Calculated properties

At the r²SCAN level, SrRuB (P4/nmm) shows a formation energy of -0.3 eV/atom.
According to r2SCAN+rVV10, the (111) surface plane of zinc-blende SnGe has a surface energy of 1.1 J/m2.
At the r²SCAN level, Nb8Rh23Bi (P4/mmm) shows a net magnetic moment of 0.0 μB/atom.
At the derived from HSE06, and from the study of doping limits (r2SCAN, against HSE06's band edges) level, CuCd2InS4 (I-42m) shows a span between the two doping limits of 0.99 eV.
At the r2SCAN+rVV10 level, the (100) surface plane of tetragonal Mg₂Zn₃SeS₄ (I4̄m2, tetragonal) shows a surface energy of 0.7 J/m2.
At the r2SCAN+rVV10 level, the (100) surface plane of tetragonal MgGeTeO₆ (P4₂nm, tetragonal) shows an ionization energy of 8.2 eV.
According to r²SCAN, a neutral Fe vacancy in hexagonal Fe₃GaSi₂ (P6/mmm, hexagonal) (Fe-rich growth conditions) has a formation energy of 1.9 eV.
At the r²SCAN level, the (001) surface plane of orthorhombic GdNiGa₂ (Cmmm, orthorhombic) shows a surface energy of 1.5 J/m2.
According to RPBE, the (0001) surface plane of rhombohedral Ba₂Pt (R3̄m, rhombohedral) has an adsorption energy of H by RPBE of -0.196 eV, an adsorption energy of CO by RPBE of -0.39 eV and an adsorption energy of H less that of CO by RPBE of 0.20 eV.
At the GGA-PBEsol level, the (112̄0) surface plane of hexagonal SrLaNi₈B₂ (P6/mmm, hexagonal) (spin-unpolarized) shows a surface energy of 2.0 J/m2.
According to r²SCAN, Li at an interstitial site in hexagonal Nb₃AlC₂ (P6₃/mmc, hexagonal) has a binding energy of one added Li atom of -1.37 eV, a voltage for one added Li atom of -1.37 V, a volume that one added Li atom takes up of 6.3 Å³ and a change of the cell's net moment with one Li atom added of 0.00 μB.
At the r²SCAN level, rhombohedral Sc₅SbSe₄ (R3̄m, rhombohedral) shows a bulk modulus of 83 GPa.
At the r2SCAN+rVV10 level, the (110) surface plane of tetragonal PbSn₃ (P4̄m2, tetragonal) shows a surface energy of 0.7 J/m2.
Experiment gives GdPd3 (Pm-3m) a volume of 16.98 Å³/atom (diffraction). According to r²SCAN, cubic GdPd₃ (Pm3̄m, cubic) has a volume of 17 Å³/atom.
At the r2SCAN+rVV10 level, MgGa2Al (Pnma) shows a net magnetic moment of 0.0 μB/atom.
At the HSE level, monoclinic Zn₈NiSc₁₅O₃₂ (C2/m, monoclinic) (remark: the magnetic order is undecided) shows a net magnetic moment of 0.0 μB/atom.
According to r2SCAN+rVV10, orthorhombic CdZn₂O₃ (Cmc2₁, orthorhombic) has a shear modulus of 29 GPa and a Young's modulus of 82 GPa.
At the r²SCAN level, tetragonal SmCu₂Si₂ (I4/mmm, tetragonal) (remark: 4f moments left out) shows a net magnetic moment of 0.0 μB/atom.
According to r²SCAN, hexagonal Rb₂K₃CuAs₂ (P6₃/mmc, hexagonal) has a net magnetic moment of 0.0 μB/atom.
At the HSE level, monoclinic InGaTe₃ (Cc, monoclinic) shows a net magnetic moment of 0.0 μB/atom.
At the r²SCAN level, the (100) surface plane of orthorhombic Cu₄Te₅Se (Pmmn, orthorhombic) shows a surface energy of 0.2 J/m2.
At the r2SCAN+D4 level, tetradymite (Bi2Te2S) (R-3m) shows a barrier to sliding of 1.67 meV/Å² and a barrier to sliding, at the harder gap if there are two of 1.67 meV/Å².
At the HSE level, Zn2GeTe4 (I-4) shows a calculated least direct gap of 1.18 eV and a calculated band gap with spin-orbit coupling of 0.68 eV.
According to r2SCAN+rVV10, trigonal YZr₂N₃ (P3̄m1, trigonal) has a bulk modulus of 235 GPa.
According to r2SCAN+rVV10, Pd32C (Pm-3m) (no spin) has a formation energy of 0.0 eV/atom.
According to r²SCAN, tetragonal NiAu₃ (P4/mmm, tetragonal) has a volume of 16 Å³/atom.
According to RPBE, the (112) surface plane of tetragonal Ni₄Ir₂In₂C (P4/mmm, tetragonal) has an adsorption energy of N by RPBE of -0.17 eV.
At the r²SCAN level, PdAu4 (R-3m) shows a bulk modulus of 160 GPa.
According to GGA-PBEsol, interstitial H in Ta4AlC3 (P63/mmc) has a binding energy of one added H atom of -0.47 eV, a volume that one added H atom takes up of 0.8 Å³ and a change of the cell's net moment with one H atom added of 0.00 μB.
According to r²SCAN, Ca4Mg3H14 (P-62m) has an electronic permittivity by r2SCAN of 4.02.
According to an optimally tuned hybrid (PBE-based, with a spin-orbit correction), monoclinic BiCuO₂ (P2₁/m, monoclinic) has a calculated excess of the least direct gap over the band gap, by the optimally tuned hybrid of 0.38 eV.
According to r²SCAN, the (100) surface plane of monoclinic LuZnGaO₄ (C2/m, monoclinic) has an adsorption energy of whole H2O in the try's functional of -0.48 eV.